Simulation summary

Formula; Symmetry; Case; Functional; Result; lab value
zinc-blende cadmium(II) telluride; -; at a pressure of 4 GPa; HSE; calculated band-gap energy 1.85 eV; CdTe (sphalerite, F-43m) at ambient pressure: band gap = 1.5 eV (at Γ)
rock-salt rubidium chloride; Fm-3m; -; AM05+SOC; calculated minimum direct band gap 5.073 eV; band gap = 8.3 eV
hcp zinc metal; -; -; GGA-PBEsol; volume per atom 14.4 Å3/atom; volume = 15.21 Å³/atom (diffraction)
zinc-blende gallium monoarsenide; -; (111) in-plane biaxial strain of +3%; PET-OMat-S (machine-learned potential); "ΔE vs. the undeformed cell 17.59 meV atom⁻¹; average of the two in-plane principal stresses (tension taken as positive) 3.704 GPa"; -